DFT results

- YB₂C₂ (space group #140): GGA-PBE E_f -0.44 eV atom⁻¹
- sodium thallium silver sulfide NaTl₂Ag₃S₃ (space group #194): r2SCAN+rVV10 calculated energy gap 0.28 eV
- manganese cobalt antimonide Mn₂Co₅Sb (space group #166): r²SCAN cell volume per atom 12.5 Å3/atom
- CsGeIBr₂ (space group #99): r2SCAN+rVV10 mass per unit volume 4.56 g cm⁻³, E_coh per atom 2.97 eV atom⁻¹
- lithium gallium iodide LiGaI₄ (space group #14): HSE06+D3 calculated energy gap 3.29 eV
- Fe₃BN₃ (space group #99): r²SCAN mass per unit volume 5.32 g cm⁻³, decomposition energy ΔEd (compound minus competing phases) 426 meV per atom, E_coh per atom 4.99 eV atom⁻¹, total DOS at the Fermi energy 0.24 per eV per atom
- NaGe₂N₃ (space group #8): DD-r2SCANH with spin-orbit coupling calculated energy gap 4.10 eV
- vanadium molybdenum boride V₃Mo₂B₆ (space group #65): r²SCAN mass per unit volume 6.76 g cm⁻³, decomposition energy ΔEd (compound minus competing phases) 16 meV per atom, E_coh per atom 6.41 eV atom⁻¹, total DOS at the Fermi energy 0.50 per eV per atom
- RbGeCl₃ (space group #160): r2SCAN+rVV10 cell volume per atom 29.5 Å3/atom [lab value: RbGeCl3 (P21/m): volume 30.86 Å³/atom (diffraction)]
- silver chromium oxide Ag₂Cr₂O₇ (space group #2): r2SCAN+U cell volume per atom 13.9 Å3/atom [lab value: volume 13.74 Å³/atom (diffraction)]
- lithium chromium molybdenum sulfide Li₂CrMoS₄ (space group #13): HSE calculated energy gap 1.98 eV
- Ba2PbBiO6 (space group Fm-3m): r²SCAN magnetic moment per atom 0.00 Bohr magnetons per atom